Simulation summary

Mg3P2 (P-3m1) / vdW-DF-C09 / atomic volume 19.7 A^3/atom; vs experimental value: Mg3P2 (Pn-3m): volume = 20.75 Å³/atom (diffraction)